Task: estimate the rev-vdW-DF2 result for matlockite-type strontium fluoride chloride.
Answer: volume per atom 19.7 A^3/atom
Experiment gives it a volume of 19.74 Å³/atom (diffraction).

Task: estimate the optB86b-vdW result for manganese aluminum oxide spinel (remark: in its own antiferromagnetic order).
Answer: net spin moment 0.00 μB per atom